Formula & Functional & Atomic volume [A^3/atom] & measured \\
\hline
gamma-platinum dibismuthide & DFT (PBE) & 27.1 & PtBi2 (Pa-3): volume = 25.09 Å³/atom (diffraction) \\